Computed values

Task: estimate the Meep, on r2SCAN with the gap of HSE06 result for Zr2NbO2N3 (space group Cmc21).
Answer: wire-grid extinction ratio at 248 nm 29.3 dB and wire-grid transmittance at 248 nm 46 %

Q: What does HSE06 give for GaAl3P4 (space group P-43m)?
A: The net magnetic moment is 0.00 μB/atom.

Task: estimate the r2SCAN+D4 result for the (102) surface of HfCl (space group P4/nmm) (remark: perhaps lowered by a distortion).
Answer: surface energy 0.21 J/m2

Q: What does r²SCAN give for the Ca<sub>3</sub>MgO(310) surface (space group Pm-3m)?
A: The surface energy is 0.72 J/m2.

Task: estimate the r²SCAN result for Co<sub>2</sub>SiP<sub>4</sub> (space group Fd-3m).
Answer: net magnetic moment 0.00 μB/atom

Q: What does r²SCAN give for Mn<sub>4</sub>FeGe<sub>3</sub> (space group P-31m)?
A: The bulk modulus is 109 GPa.

Q: What does HSE06 give for ZnGaGeN<sub>3</sub> (space group P2<sub>1</sub>)?
A: The calculated least direct gap is 3.18 eV, the calculated band gap with spin-orbit coupling is 3.18 eV, the density is 6.08 g/cm³ and the energy above competing phases is 3 meV/atom.
Experiment gives ZnGaGeN3 (alloy, P63mc) a band gap of 3.03 eV (diffuse reflectance).

Task: estimate the TASK result for HfSn2S4 (space group Pnma).
Answer: calculated excess of the least direct gap over the band gap in TASK 0.00 eV

Task: estimate the r²SCAN result for the MgP<sub>2</sub>(301) surface (space group Pna2<sub>1</sub>) (remark: may be polar).
Answer: surface energy 0.74 J/m2

Task: estimate the r²SCAN result for BaO (space group F-43m).
Answer: shear modulus 8.9 GPa and Young's modulus 25.3 GPa
Experimentally, BaO (rock salt, Fm-3m) has a shear modulus of 36.7 GPa (280 K, adiabatic, Hill average of single-crystal constants, ultrasonic pulse).

Task: estimate the r2SCAN+rVV10 result for MgZn<sub>4</sub>Te<sub>5</sub> (space group P3m1).
Answer: net magnetic moment 0.00 μB/atom

Q: What does r2SCAN+U give for ZnFeAl4O8 (space group F-43m)?
A: The largest atomic moment is 3.31 μB, the magnetisation is 0.00 T and the lead of parallel spins over the best other order is -2 meV per magnetic atom.

Q: What does r2SCAN+U give for the Cu<sub>2</sub>Si<sub>2</sub>O<sub>5</sub>(110) surface (space group I4/mmm)?
A: The surface energy is 0.11 J/m2.

Q: What does PBEsol give for the Na<sub>4</sub>Pd<sub>2</sub>O(010) surface (space group C2/c)?
A: The surface energy is 0.33 J/m2.

Task: estimate the PBEsol result for KCaAg<sub>8</sub>Au<sub>2</sub> (space group Pmmm).
Answer: formation energy -0.14 eV/atom

Task: estimate the r²SCAN result for Ti<sub>6</sub>Be<sub>2</sub>BC<sub>6</sub> (space group R-3m).
Answer: resistivity at 300 K of a square wire 8 nm wide in r2SCAN 38.5 μΩ cm

Q: What does r²SCAN give for Ag<sub>3</sub>IO<sub>6</sub> (space group C2/m)?
A: The formation energy is -0.18 eV/atom.

Q: What does r2SCAN+U give for Cs<sub>3</sub>KFeCrO<sub>8</sub> (space group P3m1)?
A: The density is 3.95 g/cm³ and the energy above competing phases is 41 meV/atom.

Task: estimate the r2SCAN+U result for CuCoO<sub>2</sub> (space group C2/m).
Answer: bulk modulus 163 GPa

Q: What does r2SCAN+rVV10 give for the Li<sub>2</sub>MgB<sub>3</sub>(10-10) surface (space group P6<sub>3</sub>/mmc)?
A: The work function is 3.07 eV.

Task: estimate the r²SCAN result for Be<sub>2</sub>Si<sub>2</sub>AsP<sub>3</sub> (space group C2).
Answer: lattice thermal conductivity in its best direction at 300 K by the Boltzmann equation in r2SCAN 85.93 W/(m K)

Task: estimate the Boltzmann equation in r2SCAN+rVV10 result for BiInSnGeTe<sub>6</sub> (space group P-3) (temperature: 300).
Answer: mean lattice thermal conductivity at 300 K by the Boltzmann equation in r2SCAN 1.43 W/(m K), lattice thermal conductivity in its worst direction at 300 K by the Boltzmann equation in r2SCAN 0.61 W/(m K), ratio of the best direction's lattice thermal conductivity to the worst's at 300 K by the Boltzmann equation in r2SCAN 3.00, mean width of the phonons, as a share of their frequency, at 300 K by the Boltzmann equation in r2SCAN 2.52 % and share of the lattice thermal conductivity that is tunnelling between modes at 300 K by the Boltzmann equation in r2SCAN 7.78 %

Q: What does r²SCAN give for BiInS<sub>2</sub> (space group R-3m)?
A: The bulk modulus is 40 GPa.

Q: What does phonons alone in r2SCAN, at 300 K give for Cr<sub>6</sub>AlSi<sub>2</sub>B<sub>6</sub> (space group Cmmm) (spin-orbit: if heavy)?
A: The phonon-limited resistivity at 300 K in r2SCAN, with any correction for spin-orbit coupling is 16.31 μΩ cm and the mean free path of electrons at 300 K in r2SCAN, with any correction for spin-orbit coupling is 13.1 nm.